Simulation summary

NbTa₇C₈ in P2/m, neutral C vacancy (site 3 of 4), 32-atom simulation cell by HSE06 hybrid DFT => average DOS within approximately ±0.4 eV of the Fermi level 0.275 states/eV per atom
TeAsI in C2/m, neutral As vacancy, 36-atom cell by HISS => calculated widest DOS gap near the Fermi level EF 0.680 eV, largest local spin magnetic moment μ_spin 0.399 μ_B
MgAuCu2 in I4/mmm, (100) surface, 7.7 Å film by r2SCAN meta-GGA => vacuum work function 4.05 eV
CuPd₃Ba₃ in C2/m by r2SCAN meta-GGA => ΔHf -0.46 eV atom⁻¹
Sn₂Ge₃SiN₈ in R3m, neutral Ge vacancy, supercell size: 28 atoms, reference: pure elements by HSE06 hybrid DFT (remark: doubtful: it includes the strain energy of another functional's geometry) => E_f 7.32 eV
BiF3 in P-3c1, (0001) surface, 7.2 Å film by HISS => ionization potential (IP) 9.91 eV
RhTi₇(100) surface in Immm, t_film = 7.7 Å by DFT (PBEsol) => vacuum work function 3.53 eV
ZrCu₂F₈(101) surface in I422, t_film = 14.1 Å by DFT (PBEsol) => net spin moment 0.18 μB/atom
Hg2Zn4SeTe5 in Cm, Cd substituting for Hg (next to 2 Se and 2 Te), 1 in 6 by DFT-LDA => energy of substitution -0.56 eV
RbAmO2F2 in R-3m, (11-20) surface, 4.2 Å film by DFT (PBEsol) => avg. NN distance rNN 2.138 angstrom, extent of the slab's atomic coordinates along the surface normal 2.992 angstrom, min. internuclear distance 1.812 angstrom
ScHfRuCo in F-43m, (110) surface, 6.7 Å film by r2SCAN meta-GGA => calculated energy gap 0.00 eV
Na₂H₆N₄C₄O₅F in Cm, near configuration by DFT (PBEsol) (remark: doubtful: the reference from which the result counts may be unsound) => pairwise interaction energy ΔE_int (positive = repulsive) -1.509 eV
3C-silicon carbide in F-43m, substitutional Mg on the Si site, 1 in every 27 substituted by PET-OMat-S (machine-learned potential) => energy of substitution 4.03 eV
Hg₂BaCs₂S₄ in C2/m by PET-OMAD-S (machine-learned potential) => bulk modulus B0 21 GPa
GaZnCa₆ in I4/mmm, neutral Ga-on-Zn antisite, 32-atom simulation cell by HSE06 hybrid DFT => average DOS within approximately ±0.4 eV of the Fermi level 0.596 states/eV per atom
NiWTi₂ in Fm-3m, substitutional Hf on the Ti site, 1 in every 16 substituted by DFT (PBEsol) => average DOS within approximately ±0.4 eV of the Fermi level 0.684 states/eV per atom
Pt₂SnHfSe₈ in P2/m, substitutional Fe on the Pt site (site 2 of 2), 1 in every 4 substituted by MS2 => net magnetic moment of the simulation cell (spin only) 1.901 μ_B, largest local spin magnetic moment μ_spin 1.731 μ_B
Lu₃Li₃Se₅S in Cm by HSE06 hybrid DFT => ΔHf -1.89 eV atom⁻¹
Au₄Pd₄Hf in I4/mmm by PET-MAD-S 1.6 (machine-learned potential) => wavenumber of the lowest-lying optical phonon at the Brillouin zone centre (negative if imaginary) 57.66 1/cm
Mo₃SnZr₂Se₁₂ in P312 by r2SCAN+rVV10 => net spin moment 0.33 μB/atom
Sn₈IrCoRu₂Ca₄ in Cm by MACE-MPA-0 (machine-learned potential) => VRH shear modulus G 29.54 GPa, VRH-averaged elastic modulus E 77.18 GPa, highest zone-center phonon frequency of the computed cell 188.5 1/cm, enthalpy of mixing ΔH_mix from the Amm2 end members Ca₂RuIrSn₄ and Ca₂RuCoSn₄ -0.033 meV/atom, νH 0.306, polycrystalline P-wave velocity 3.812 km s⁻¹
β-indium monoselenide in P6₃/mmc by vdW-DF2 => calculated widest DOS gap near the Fermi level EF 0.279 eV, calculated energy gap between occupied and unoccupied states 0.279 eV; vs lab value: band gap 1.27 eV (300 K, optical absorption)
Zn₄Hg₂S₅Se in P3m1, neutral Hg vacancy (site 2 of 2), 36-atom simulation cell by r2SCAN meta-GGA => mean outward displacement of first-shell atoms from the defect site -0.217 angstrom, maximum host-atom displacement 0.273 angstrom
Hf₃Sc₂YC₅N in P1 by DFT (PBEsol) => mean atomic volume 12.6 Å^3/atom